DFT results

formula, symmetry, system, method, volume [Å³ per atom], experiment
Co6PdNi5, Immm, -, DFT (r2SCAN), 11.1, -
LaO6Ru2Sc, R3, -, DFT (PBEsol), 12.0, -
PbCdZnSe3, P3m1, -, AM05, 29.3, -
Al5AsN3P, Imm2, +0.5% isotropic strain within the (010) plane, DFT (PBEsol), 14.1, -
Se2Sn3Te, P-3m1, P-3m1 before relaxation, r²SCAN+rVV10, 28.5, -
L12 Co3Pt, -, -0.8% isotropic strain within the (110) plane, MEAM (force field), 12.5, -
CoGeRe, P-62m, -, PET-OMat-S (machine-learned potential), 13.2, -
Ge2Se8SiSn, P-4, -0.5% isotropic strain within the (100) plane, MACE-MPA-0 (machine-learned potential), 29.5, -
elemental selenium, R-3m, -, r²SCAN+D3(BJ), 25.7, "Se (P21/c): volume 29.81 Å³/atom (299 K, diffraction)"
FeGe2Mg6, P-62m, -3% isotropic strain within the (11-20) plane, DFT (PBEsol), 17.5, -
Hg6MgSe5Te2, R3m, -, DFT (r2SCAN), 31.0, -
Pt6SbZn, P4/mmm, +2.4% isotropic strain within the (001) plane, DFT (r2SCAN), 15.9, -
Br4CdNa2, Cmmm, -, rSCAN, 29.0, -
O8Pb3SrV2, Amm2, -, DFT (r2SCAN), 13.4, -
CuSnBi, Fddd, -, PET-OMat-S (machine-learned potential), 23.3, -
HfSe2Te2Zr, Cm, -, rev-vdW-DF2, 27.5, -
Cr3Au, Pm-3n, -, r²SCAN+rVV10, 12.7, -
AlGaIn2Zr4, Cmmm, +2% isotropic strain within the (001) plane, PET-OMat-S (machine-learned potential), 21.2, -
lutetium(III) sulfide, Pnma, -1% strain applied along the [001] axis, PET-OMat-S (machine-learned potential), 20.3, -
AuGa, Pnma, -, DFT (PBEsol), 17.4, volume 17.14 Å³/atom (diffraction)
CdPd2, C2/m, -, PET-OMat-S (machine-learned potential), 16.8, -
BiSbTi2Zr2, I4mm, -, DFT (r2SCAN), 21.2, -
Co2Hf2InIr2Pb, P-4m2, -, TPSS, 16.6, -
Al4Ga2InP10Sc3, C2, -, hybrid DFT (HSE06), 22.5, -
Al5PAs3Sb, C222, C2 order with 40% unlike pairs, PBEsol+D3(BJ), 22.9, -
Co3FeTi12, C2/m, -, DFT (r2SCAN), 14.8, -
orthorhombic nickel monogermanide, -, -1% strain applied along the [001] axis, DFT (PBEsol), 13.1, unstrained NiGe (Pnma): volume 13.40 Å³/atom (diffraction)
AuSbTe2, Amm2, -, mBEEF, 25.9, -
Ba2CdH6, I4/mmm, -, MS2, 14.7, -
GeMn3Sn2, P6/mmm, magnetic ordering: ferromagnetic, DFT (PBEsol), 17.0, -
Fe3Nb2Sn2, R3m, -, DFT (r2SCAN), 15.5, -
Al2AsGa4Sb5, C2, -0.5% isotropic strain within the (001) plane, DFT (PBEsol), 27.5, -